Computed values

Q: What does GGA-PBEsol give for Al₂MnY (Cmcm)?
A: The polycrystalline longitudinal sound velocity is 5.732 km s⁻¹, the aggregate shear-wave velocity VS is 3.283 km s⁻¹ and the Debye characteristic temperature from elastic data is 412.3 K.

Task: estimate the HSE06 hybrid DFT result for BCaMg₂N₃ (P6₃/mmc) (-0.5% equibiaxial strain in (0001)).
Answer: calculated bandgap 0.86 eV

Q: What does DFT-LDA give for nickel monogermanide (Pmmn)?
A: The density of states within about 0.2 eV of the Fermi energy is 0.309 states/eV per atom and the ⟨vF⟩ is 6.031 10⁵ m/s.

Task: estimate the GGA-PBEsol result for Au₃Mg₂Sb (P3̄m1).
Answer: ρλ along the c-axis 11.55 10⁻¹⁶ Ω m²

Task: estimate the MACE-MPA-0 (machine-learned potential) result for CrB-type zirconium monosilicide (+2% equibiaxial strain in (010)) (remark: without LO-TO splitting).
Answer: highest phonon wavenumber at q = 0 (without LO–TO splitting) 324 1/cm

Q: What does DFT-LDA give for Pb₄S₂SeTe (P4mm) (remark: doubtful: it includes the strain energy of another functional's geometry)?
A: The formation energy from the elements is -0.46 eV atom⁻¹.

Task: estimate the HSE06+D3(BJ) result for β-SeO2 (Pmc21) (-0.8% biaxial strain in the (001) plane).
Answer: lowest zone-centre optic mode frequency (negative when imaginary) 46.09 1/cm

Task: estimate the HSE06 hybrid DFT result for barium monoselenide (R3m) (keeping the BaTe lattice).
Answer: calculated bandgap 2.93 eV
As measured, unstrained BaSe (Fm-3m) has a band gap of 3.58 eV.

Task: estimate the GGA-PBEsol result for cubic trilithium antimonide.
Answer: formation energy from the elements -0.65 eV atom⁻¹

Task: estimate the DFT-LDA result for IrRhW₂ (Cmmm).
Answer: cell volume per atom 14.3 A^3/atom

Task: estimate the HISS result for ZrIrCoAl (F-43m) (+2.4% biaxial strain in the (001) plane).
Answer: lowest zone-centre optic mode frequency (negative when imaginary) 150.8 1/cm

Q: What does TASK give for Al₂CaNi₃ (P6/mmm)?
A: The density of states within about 0.2 eV of the Fermi energy is 0.309 states/eV per atom.